K2SeBr6 (Fm-3m): calculated and measured properties

Bulk modulus
- calculated, DFT-r2SCAN: 15.14 GPa
- calculated, r²SCAN+rVV10: 18.8 GPa
- calculated, PET-OMAD-S (machine-learned potential): 14.22 GPa
- calculated, DFT-PBEsol: 15.08 GPa
- experiment: 16.7 GPa

Lattice constant a
- calculated, DFT-r2SCAN: 10.49 Å
- calculated, DFT (LDA): 10.09 Å
- calculated, DFT-PBEsol: 10.35 Å
- experiment: 10.38 Å (K2PtCl6 type (J1_1))
- experiment: 10.36 Å (K2PtCl6 type)

Volume
- calculated, DFT-r2SCAN: 32.07 Å³/atom
- calculated, PET-MAD-S 1.6 (machine-learned potential): 32.12 Å³/atom
- calculated, DFT-PBEsol: 30.8 Å³/atom
- calculated, SevenNet-0 (machine-learned potential): 34.05 Å³/atom
- calculated, DFT-PBE: 33.93 Å³/atom
- calculated, PET-OMAD-S (machine-learned potential): 30.78 Å³/atom
- calculated, PET-OMat-S (machine-learned potential): 34.12 Å³/atom
- calculated, MACE-MPA-0+D3(BJ) (machine-learned potential): 32.19 Å³/atom
- calculated, MACE-MPA-0 (machine-learned potential): 34.56 Å³/atom
- calculated, DFT (LDA): 28.56 Å³/atom
- calculated, PBE+D3: 32.34 Å³/atom
- calculated, SevenNet-l3i5 (machine-learned potential): 34 Å³/atom
- calculated, r²SCAN+rVV10: 30.86 Å³/atom
- experiment: 30.91 Å³/atom (diffraction)

C12
- calculated, PET-OMAD-S (machine-learned potential): 11.06 GPa
- calculated, DFT-r2SCAN: 11.51 GPa
- calculated, DFT-PBEsol: 11.69 GPa
- calculated, r²SCAN+rVV10: 14.6 GPa
- experiment: 13.5 GPa (Brillouin scattering / ultrasonics)

C44
- calculated, DFT-r2SCAN: 9.82 GPa
- calculated, PET-OMAD-S (machine-learned potential): 8.83 GPa
- calculated, r²SCAN+rVV10: 12.5 GPa
- calculated, DFT-PBEsol: 9.35 GPa
- experiment: 9.3 GPa (Brillouin scattering / ultrasonics)

C11
- calculated, DFT-PBEsol: 21.87 GPa
- calculated, PET-OMAD-S (machine-learned potential): 20.53 GPa
- calculated, r²SCAN+rVV10: 27.3 GPa
- calculated, DFT-r2SCAN: 22.4 GPa
- experiment: 23.2 GPa (Brillouin scattering / ultrasonics)